wurtzite-stannite Cu₂CdGeS₄ (No. 31), -1.6% uniaxial strain along [001] | PET-OMAD-S (machine-learned potential) | volume: 19.2 Å³ per atom [measured: unstrained Cu2CdGeS4 (Pmn21): volume 19.85 Å³/atom (diffraction)]
Co2CuSn4 (C2/m) | r2SCAN | volume: 20.3 Å³ per atom
AgPSe (No. 62), +1.6% biaxial strain in the (001) plane | r2SCAN | volume: 23.0 Å³ per atom
Zr-Ag-Sn compound ZrAgSn (No. 62) | PET-OMAD-S (machine-learned potential) | volume: 20.1 Å³ per atom
silver tin antimonide AgSn₂Sb₃ (No. 8) | MACE-MPA-0 (machine-learned potential) | volume: 34.7 Å³ per atom
Ni-Cu-Sn compound NiCuSn (No. 107), at 8 GPa | LDA | volume: 13.1 Å³ per atom
KAgBa2Sb2 (P-6m2) | SevenNet-l3i5 (machine-learned potential) | volume: 37.1 Å³ per atom
CdMg2SSe2 (Imm2) | r2SCAN | volume: 25.8 Å³ per atom
magnesium palladium gallium oxide Mg₂PdGaO₆ (No. 146) | SevenNet-l3i5 (machine-learned potential) | volume: 10.6 Å³ per atom
cadmium ruthenium nickel carbide CdRuNi₂C (No. 123), +1.5% uniaxial strain along [100] | MACE-MPA-0 (machine-learned potential) | volume: 12.3 Å³ per atom
Mg-Hf-Pt-Zn compound MgHfPtZn (No. 131) | r²SCAN+rVV10 | volume: 16.8 Å³ per atom
MoSi₄C₅ (No. 160) | PBEsol | volume: 10.8 Å³ per atom
indium zinc tin selenide In₂ZnSnSe₄ (No. 121) | AM05 | volume: 25.8 Å³ per atom
Zn₃Al₂S₅Se (No. 146) | PET-OMat-S (machine-learned potential) | volume: 21.8 Å³ per atom
lanthanum iridium arsenide LaIrAs (No. 109), -3% uniaxial strain along [100] | r2SCAN | volume: 22.0 Å³ per atom
NaInHfF6 (P312) | WC | volume: 18.5 Å³ per atom
cesium rhodium fluoride Cs₃RhF₆ (No. 12), -1% uniaxial strain along [010] | r2SCAN | volume: 21.3 Å³ per atom
Mn-Ru-In compound Mn₂RuIn (No. 216) | PBEsol | volume: 14.4 Å³ per atom
Ta2MoSi2C5 (P3m1) | PET-OMat-S (machine-learned potential) | volume: 12.5 Å³ per atom
Co-Cu compound Co₃Cu₅ (No. 123) | r2SCAN | volume: 11.3 Å³ per atom
Ta-Co compound Ta₂Co (No. 140) | EAM (force field) | volume: 15.7 Å³ per atom [measured: volume 15.49 Å³/atom (diffraction)]
sodium strontium antimonide NaSrSb (No. 194), +1% uniaxial strain along [1-100] | HSE06 | volume: 31.9 Å³ per atom
Mn-Fe-Co-Pt compound MnFeCoPt (No. 119) | TM (remark: not the ground state) | volume: 11.9 Å³ per atom
Fe (No. 225), +0.5% uniaxial strain along [111] | PET-OMat-S (machine-learned potential) | volume: 10.4 Å³ per atom [measured: unstrained Fe (Fm-3m): volume 11.58 Å³/atom (diffraction)]
Nb-Ru-Ni compound NbRu₂Ni (No. 123), -1.2% biaxial strain in the (100) plane | SevenNet-0 (machine-learned potential) | volume: 14.1 Å³ per atom
Eu3Sn2Se2Te3 (C2/m) | PBEsol | volume: 30.2 Å³ per atom
CdI2-type SiS₂ | r²SCAN+D3(BJ) | volume: 18.0 Å³ per atom [measured: SiS2 (I-42d): volume 21.34 Å³/atom (diffraction)]
GaVSe4 (P1) | PET-OMat-S (machine-learned potential) | volume: 21.6 Å³ per atom
Cr-Ru-Mg-Zn compound CrRu₂MgZn (No. 59), +2.25% biaxial strain in the (100) plane | PBEsol | volume: 14.2 Å³ per atom
ordered CdSe₀.₅Te₀.₅ (No. 156) | SG4 | volume: 31.2 Å³ per atom
Nb-Ni-Pt compound Nb₂NiPt (No. 25), at 2 GPa | r²SCAN+SOC | volume: 15.1 Å³ per atom
magnesium tin sulfide Mg₄Sn₃S₇ (No. 44), at 1 GPa | PET-OMat-S+D3(BJ) (machine-learned potential) | volume: 20.0 Å³ per atom